DFT results

| formula | space group | functional | formation energy [eV per atom] | measured |
|---|---|---|---|---|
| MnP-type platinum monogermanide | - | DFT-PBEsol | -0.5 | formation enthalpy = -0.47 eV per atom (by direct synthesis calorimetry) |
| orthorhombic Mg1 Sb2 Sr2 | Cmc21, no. 36 | DFT-r2SCAN | -1.1 | - |